DFT results

- AsZnZr₂ (P2₁/m, No. 11), pH: 7: a Pourbaix diagram (r2SCAN, with tabulated energies of ions and oxides) Pourbaix decomposition energy at pH 7 and 0 V 2.41 eV/atom, mole fraction of constituent elements other than O and H leached or evolved as gas at 0 V, pH 7 25 %, volume ratio of oxygen-containing solid products to the parent phase at pH 7 and 0 V 1.0